Computed values

Crystal, Space group, Case, Theory, Remark, Result, observed
Ge3C, "R3m, #160", -, GFN1-xTB (tight binding), -, bulk modulus B0 93 GPa, -
TiNbO4, "P-4m2, #115", at 6 GPa, MACE-MPA-0 (machine-learned potential), -, average volume per atom 10.4 Å³/atom, -
HfSe2, P21/c, -2% biaxial strain in the (100) plane, GGA-PBE, -, frequency of the lowest Γ-point optical mode (negative values denote imaginary frequencies) 50.68 cm⁻¹, -
InAg3O2, "Cmme, #67", at 8 GPa, LDA, -, calculated VBM–CBM gap 0.00 eV, -
GeSi7, I-42m, -, GGA-PBE, -, average volume per atom 20.8 Å³/atom, -
titanium phosphide, "Fm-3m, #225", -, GGA-PBE, -, calculated VBM–CBM gap 0.00 eV, -
selenium, "P3_121, #152", "ε_[0001] = +0.5%, uniaxial", HSE06@PBE, -, calculated VBM–CBM gap 0.96 eV, unstrained Se (P3121): band gap 1.8 eV (298 K)
Al2AsSb, R3m, -, HSE06@PBE, -, calculated VBM–CBM gap 1.08 eV, -
NiSi3P4, I-42m, -0.75% biaxial strain in the (110) plane, GGA-PBEsol, -, average volume per atom 17.1 Å³/atom, unstrained NiSi3P4 (I-42m): volume 17.22 Å³/atom (diffraction)
InGa2Al3N6, "Cm, #8", -, GGA-PBEsol, -, calculated direct band gap 1.954 eV, -
SnMoSe4, "P-6m2, #187", -, PBE+D3(BJ), without LO-TO splitting, highest phonon wavenumber at q = 0 (without LO–TO splitting) 315 cm⁻¹, -
hcp iridium, "P6_3/mmc, #194", -1% (0001) biaxial strain, MEAM (force field), -, energy relative to the unstrained structure 7.756 meV/atom; half-trace of the in-plane stress tensor (compression negative) -9.022 GPa, -
Ba2SnPbO6, P4/mmm, -, GGA-PBEsol, -, elastic tensor component C44 71.62 GPa; Poisson's ratio from the Hill-averaged bulk and shear moduli 0.242; longitudinal sound speed in the polycrystalline material 5.486 km/s; S-wave velocity of the polycrystalline material 3.200 km/s; Debye temperature ΘD from the average sound velocity 429.9 K, -
ordered Mg0.5Zn0.5O, "Pmn2_1, #31", at 10 GPa, GGA-PBEsol, -, static εr 6.8, -
ordered Ta0.75Nb0.25Ru, "I4/mmm, #139", -, GGA-PBE, -, average volume per atom 16.0 Å³/atom, -
Sr2SbCl, "P4/mmm, #123", -, SevenNet-l3i5 (machine-learned potential), -, bulk modulus B0 26 GPa, -
Fe2Co3Ni, P3m1, "+3% biaxial strain in the (11-20) plane, other dimensions held", GGA-PBE, -, magnetization M 1.84 Bohr magnetons per atom, -
ordered Hf0.5Zr0.5S2, -, "two-dimensional (2D) nanosheet, ε = +2.4% along the shortest lattice translation, zero transverse strain", HSE06@PBE, -, calculated direct band gap 2.209 eV, -
LiAgSn, P63/mmc, -, MACE-MPA-0 (machine-learned potential), -, formation energy -0.24 eV/atom, -
Co2Cu, I4/mcm, at 9 GPa, GGA-PBE, -, magnetization M 1.11 Bohr magnetons per atom, -
GaAl2N3, "Immm, #71", -, GGA-PBE, -, hole effective mass mh* harmonically averaged over directions 0.724 mₑ, -
Sr2HfSnSe6, C2/m, at 1.5 GPa, GGA-PBE, -, average volume per atom 27.6 Å³/atom, -
silver chromate, "Cmcm, #63", keeping the Na2CrO4 lattice, LDA, -, calculated direct band gap 1.158 eV, -
HfNb2TiO8, Pm, at 8 GPa, LAK, -, average DOS within approximately ±0.4 eV of the Fermi level 0.414 states/eV per atom, -